Simulation summary

CaGa2 (space group P63/mmc) by r²SCAN (remark: doubtful: it includes the strain energy of another functional's geometry) -> formation energy -0.60 eV/atom; vs measured: formation enthalpy -116 kJ/mol (give or take 0.05, at 298 K, by liquid-gallium solution calorimetry)
W2CoB2 (space group Immm) by RPBE (remark: doubtful: it includes the strain energy of another functional's geometry) -> formation energy -0.44 eV/atom
FeBi2Se4 (space group R-3m, no. 166) by LDA -> formation energy -0.20 eV/atom
BaPbSr2Hf4O12 (space group I4/mmm, no. 139) by LDA (remark: doubtful: it includes the strain energy of another functional's geometry) -> formation energy -3.54 eV/atom
berndtite (SnS2) (space group P-3m1, no. 164) by PET-OMAD-S (machine-learned potential) (remark: doubtful: it includes the strain energy of another functional's geometry) -> formation energy -0.43 eV/atom; vs measured: formation enthalpy -0.5307 eV/atom (298 K)
LiGaS2 (space group Pmn2_1, no. 31) by LDA (remark: doubtful: it includes the strain energy of another functional's geometry) -> formation energy -1.05 eV/atom
Cs3RbAu4 (space group Im-3m) by LDA -> formation energy -0.17 eV/atom
C40 TaGe2 by r²SCAN -> formation energy -0.19 eV/atom